Simulation summary

## Cr₅Se₈ (space group P3̄m1), under 2 GPa
GGA-PBE results
mean atomic volume: 19.4 Å³/atom

## NiSe (space group Fm3̄m), under 3 GPa
r2SCAN meta-GGA results
mean atomic volume: 14.9 Å³/atom
measured: NiSe (P63/mmc) at ambient pressure: volume = 15.51 Å³/atom (diffraction)

## ordered CsAl₀.₅Ga₀.₅S₂ (space group C2)
GGA-PBEsol results
mean atomic volume: 30.2 Å³/atom

## In₃P₂As (space group Pmm2)
GGA-PBEsol results
mean atomic volume: 26.3 Å³/atom